Simulation summary

Mn2CrO6 [#2] / r²SCAN+U / mean atomic volume 9.8 Å3/atom
LiThMnGe2 [P42/mmc] / r²SCAN / site magnetic moment (max.) 3.63 Bohr magnetons / magnetization 0.43 T / unsigned degree of spin polarisation at EF 17 % / ferromagnetic stabilization energy relative to the lowest competing magnetic order 52.8 meV per magnetic atom
NaLaMgWO6 [#12] / r²SCAN / E_form -2.91 eV/atom
TaMnB3 [#63] / r²SCAN / density 10.02 g/cm³ / energy above the convex hull of competing phases 16 meV per atom / cohesion energy 6.58 eV/atom / electronic DOS g(EF) 0.26 per eV per atom
Ra3SrTh2O8 [#8] / r²SCAN / calculated energy band gap 3.33 eV
α-bismuth(III) oxide [#14] / HSE06 / calculated minimum direct energy gap 3.59 eV [observed: Bi2O3 (β, tetragonal, P-421c): band gap 2.58 eV]
Ta4Rh3B3 [#221] / r²SCAN / mean atomic volume 13.8 Å3/atom
CoRe2O8 [#12] / r²SCAN+rVV10 / net magnetic moment μ 0.00 μ_B/atom [observed: CoRe2O8 (P-3m1): saturation moment per atom 0.1818 μB (powder, 2 K, VSM M-H curve to 9 T)]
Rb4CuAlTe4 [I222] / r²SCAN+rVV10 / mean atomic volume 37.5 Å3/atom
KFeSe2 [Pna21] / r²SCAN / site magnetic moment (max.) 3.45 Bohr magnetons / magnetization 0.00 T / ferromagnetic stabilization energy relative to the lowest competing magnetic order -473.4 meV per magnetic atom [observed: KFeSe2 (C2/c): ordered moment 3 μB (powder, for Fe, neutron diffraction)]
BiCoIrO6 [#149] / r²SCAN / mean atomic volume 12.0 Å3/atom
Gd4Pt3Tl4 [#215] / r²SCAN / E_form -0.66 eV/atom
LiSrN2 [Amm2] / r²SCAN / calculated energy band gap 0.00 eV
NiAs-type CuSn [#194] / r²SCAN / rigidity modulus 42 GPa / E 109 GPa
LiTmAu2 [#225] / PBE / mean atomic volume 19.6 Å3/atom
HfMnSi [#189] / PBE / density 9.86 g/cm³ / energy above the convex hull of competing phases 13 meV per atom / cohesion energy 5.62 eV/atom / electronic DOS g(EF) 0.44 per eV per atom
Li2MnSe2Cl [#164] / r²SCAN (remark: the magnetic order is undecided) / site magnetic moment (max.) 3.97 Bohr magnetons / magnetization 0.42 T / unsigned degree of spin polarisation at EF 100 % / ferromagnetic stabilization energy relative to the lowest competing magnetic order 0.0 meV per magnetic atom
Sr2Co2O5 [#9] / r²SCAN+U / mean atomic volume 13.3 Å3/atom [observed: Sr2Co2O5 (Ima2): volume 13.36 Å³/atom (diffraction)]
LiZrRhSn [#216] / r²SCAN / net magnetic moment μ 0.00 μ_B/atom
LiBi2FeS5 [C2/m] / r²SCAN / density 5.48 g/cm³ / energy above the convex hull of competing phases 73 meV per atom / cohesion energy 3.43 eV/atom
SrPb2(PF6)F5 [#1] / r²SCAN+rVV10 / mean atomic volume 14.3 Å3/atom
Co7O12 [#146] / r²SCAN+rVV10 / net magnetic moment μ 0.16 μ_B/atom
MnFe2O2F4 [#136], transition: Néel / r²SCAN+U+rVV10 fit to orders, Monte Carlo / Néel temperature from energy mapping 360 K
RbLiZrF6 [#129] / r²SCAN / calculated minimum direct energy gap 7.43 eV